Formula & Symmetry & System & Functional & Remark & Result & experimental value \\
\hline
K$_4$CdP$_2$ & R-3m & - & r2SCAN meta-GGA & - & Voigt–Reuss–Hill shear modulus 8.68 GPa; polycrystalline Young's modulus (Hill) 22.39 GPa; elastic stiffness coefficient c$_{11}$ 31.52 GPa; elastic stiffness coefficient c$_{12}$ 10.71 GPa; elastic stiffness coefficient c$_{13}$ 8.19 GPa; elastic stiffness coefficient c$_{33}$ 43.29 GPa & - \\
cubic CdF$_2$ & - & (111) facet, 9.5 Å thick film & DFT (PBE) & - & conduction band minimum below the vacuum level 5.16 eV & CdF2 (fluorite, Fm-3m): electron affinity 4 eV (single crystal, photoemission yield) \\
ZnGePAs & R3m & (11-20) facet, 4.0 Å thick film & DFT (PBE) & - & nearest-neighbor distance averaged over all atoms 2.337 angstrom; slab thickness between the outermost nuclei 2.914 angstrom; min. internuclear distance 2.269 angstrom & - \\
ε-Ag3Sn & Pmmn & (100) surface, 9.6 Å film & DFT (PBEsol) & - & surface energy per unit area 0.75 J m⁻² & - \\
Hf$_4$ZrC$_5$ & R-3m & neutral V$_{\mathrm{Hf}}$ (site 1 of 2), 30-atom supercell & DFT (PBEsol) & - & mean density of states in a window of roughly ±0.4 eV centred on E$_F$ 0.321 states/eV per atom & - \\
Cu$_2$NiO$_4$ & Imma & - & SevenNet-0 (machine-learned potential) & doubtful: it relaxed to a cell whose proportions differ from the given one's by over 8% & atomic volume 10.2 Å³ per atom & - \\
In$_2$Ga$_2$PAs$_3$ & R3m & (11-20) facet, 6.1 Å thick film & DFT-LDA & - & valence band maximum below the vacuum level 5.23 eV & - \\
HfTiSi$_2$ & P2$_1$/m & Zr$_{\mathrm{Hf}}$, +3% biaxial strain in the (100) plane (indexed on the ordered cell), 25% Zr doping & DFT (PBE) & - & mean density of states in a window of roughly ±0.4 eV centred on E$_F$ 0.412 states/eV per atom & - \\
α-PbO2-type GeO2 & Pbcn & - & DFT (PBEsol) & - & static dielectric constant ε$_0$ 14.1 & GeO2 (P42/mnm): static permittivity 14.5 (single crystal, in the basal plane, infrared reflectance) \\
KRbWCl6 & F-43m & - & r2SCAN meta-GGA & - & atomic volume 26.7 Å³ per atom & - \\
Al$_2$Cu & - & film with its surfaces parallel to the (001) planes, thickness ≈ 13 Å, indexed as {111} in the underlying cubic cell & optB86b-vdW & - & workfunction 4.25 eV & - \\
Sb$_2$Se$_2$Te & R3m & nanosheet, thickness 1 layer & DFT (PBE) & - & calculated band gap 0.81 eV & - \\
In$_3$PAs$_2$ & P3m1 & (11-20) facet, 8.5 Å thick film & PW91 & doubtful: it includes the strain energy of another functional's geometry & surface energy per unit area 0.48 J m⁻² & - \\
CdZnTe$_2$ & Pmn2$_1$ & - & PBE0@PBE & - & calculated band gap 2.35 eV & - \\
VTaC$_2$ & P-6 & - & PET-OMAD-S (machine-learned potential) & - & elastic stiffness coefficient c$_{44}$ 114.1 GPa & - \\
SrAl$_4$ & I4/mmm & - & DFT (PBE) & - & unit-cell edge length a 4.461 angstrom; c-axis lattice parameter 11.27 angstrom; ρ 2.897 g/cc; nearest-neighbor distance averaged over all atoms 2.807 angstrom; min. internuclear distance 2.619 angstrom & a = 4.459 Å, density 2.948 g/cm³ (X-ray density) \\
hcp Ti & - & substitutional vanadium impurity, site fraction 1/36 & DFT (PBEsol) & - & unit-cell edge length a 2.892 angstrom; c-axis lattice parameter 4.591 angstrom; average distance from the impurity site to the 12 nearest atoms 2.836 angstrom; lattice volume change on a per-atom basis -0.613 % & - \\
rock-salt InN & - & neutral V$_{\mathrm{In}}$, In-rich environment, 32 atoms per supercell & DFT (PBEsol) & - & defect formation energy 3.93 eV & - \\
Sb$_2$O$_3$ & P2$_1$/c & - & MACE-MPA-0+D3(BJ) (machine-learned potential) & - & atomic volume 17.1 Å³ per atom & Sb2O3 (Fd-3m): volume 17.10 Å³/atom (diffraction) \\
Hf$_3$TiS$_8$ & P-3m1 & nanosheet, layer count 2 & HSE06 hybrid DFT & - & calculated band gap 1.44 eV & - \\
SnGe2Te3 & Cm & Sb substituting for Sn, 1 in 4 & PET-OMAD-S (machine-learned potential) & - & substitution energy 0.53 eV & - \\
MgZnO$_2$ & - & film with its surfaces parallel to the (110) planes, thickness ≈ 8 Å, indexed as {100} in the underlying cubic cell & HSE06@PBE & - & calculated band gap 3.00 eV & - \\
MgTiO$_3$ & - & N$_{\mathrm{O}}$ in a sheet, site fraction 1/18 & WC & - & total magnetization of the cell 1 Bohr magnetons; maximum spin magnetic moment on a single atom 0.267 Bohr magnetons & - \\
GeC & - & nanosheet & DFT (PBEsol) & - & conduction band minimum below the vacuum level 2.83 eV & - \\